Simulation summary

With DD-RSH-CAM, we obtain for a Ta_Hf center in GaHfF5 (C2/c) (1 in 4) (remark: doubtful) a computed widest gap near the Fermi level of 5.994 eV.

Calculations on a Cu_i (q = 0) center in VBaKF6 (P3m1) (27-atom cell) with WC (remark: doubtful) yield a computed widest gap near the Fermi level of 0.968 eV.

With r²SCAN+D3(BJ), we obtain for a Cl_Se center in La2CaSe4 (I-42d) (1 in 16) a computed widest gap near the Fermi level of 2.155 eV and a computed gap between filled and empty levels of 0.000 eV.

In experiments on undoped As2Se3 (amorphous), the optical gap is 1.76 eV (Tauc plot). With HSEsol, we obtain for Ru substituting for As (6-fold site) in As2Se3 (C2/m) (1 in 12) (remark: doubtful) a computed widest gap near the Fermi level of 0.654 eV, a computed gap between filled and empty levels of 0.654 eV, a net spin moment of the cell of 1 μB and a largest spin moment on one atom of 0.596 μB.

When undoped Sr3V2O8 (R-3m) is measured, the band gap is 3.45 eV (powder, 295 K, UV-visible diffuse reflectance). Calculations on an Al_V center in strontium orthovanadate (Sr3V2O8) (R-3m) (12.5% Al) with HSE06 (remark: doubtful: the cell's symmetry or starting geometry may have kept it from a lower structure) yield a computed widest gap near the Fermi level of 3.377 eV, a computed gap between filled and empty levels of 1.528 eV and a largest spin moment on one atom of 0.539 μB.

With HSE06, we obtain for a V_Ga (q = 0) center (next to 4 As) in Al4Ga3PAs6 (Cm) (28-atom cell) a computed widest gap near the Fermi level of 1.508 eV and a computed gap between filled and empty levels of 0.000 eV.

With revM11, we obtain for a V_Te (q = 0) center (site 2 of 4) in CsTe4 (P2_1/c) (40-atom cell) a computed widest gap near the Fermi level of 5.212 eV and a computed gap between filled and empty levels of 5.212 eV.

Calculations on a V_Cs (q = 0) center in HgNaCsTe2 (C2/m) (30-atom cell) with r²SCAN+D4 yield a computed widest gap near the Fermi level of 1.967 eV and a computed gap between filled and empty levels of 0.000 eV.

When undoped ZnS (4H, P63mc) is measured, the band gap is 3.85 eV. With DSH, we obtain for a Re_Zn center (site 2 of 2) in 4H-zinc(II) sulfide (1 in 16) a computed widest gap near the Fermi level of 1.298 eV and a computed gap between filled and empty levels of 0.000 eV.

Calculations on a Cd_Tl center in TaTl3S3Se (R3m) (1 in 12) with DD-r²SCANH yield a computed widest gap near the Fermi level of 1.436 eV, a computed gap between filled and empty levels of 1.081 eV, a net spin moment of the cell of 1 μB and a largest spin moment on one atom of 0.317 μB.

With PBEsol, we obtain for a Te_P center in Zn2CaP2 (P-3m1) (1 in 12) a computed widest gap near the Fermi level of 0.664 eV and a computed gap between filled and empty levels of 0.000 eV.

Calculations on a Cd_Zn center in CrZn2MgN4 (Pmn2_1) (1 in 8) with r2SCAN yield a computed widest gap near the Fermi level of 1.365 eV and a computed gap between filled and empty levels of 1.365 eV.

With PBEsol, we obtain for In substituting for Al in Sr2AlNbO6 (Fm-3m) (1 in 4) a computed widest gap near the Fermi level of 3.156 eV and a computed gap between filled and empty levels of 3.156 eV.

With DD-r²SCANH, we obtain for ReCs3O4 (Imm2) a computed widest gap near the Fermi level of 4.464 eV and a computed gap between filled and empty levels of 4.464 eV.

Calculations on a V_In (q = 0) center in InFrO2 (I-42d) (32-atom cell) with r2SCAN yield a computed widest gap near the Fermi level of 1.240 eV and a computed gap between filled and empty levels of 0.000 eV.

Calculations on Hg substituting for In (site 3 of 6) in a sheet of In6Ga2TeSe7 (1 in 12) with PBEsol yield a computed widest gap near the Fermi level of 1.115 eV and a computed gap between filled and empty levels of 0.074 eV.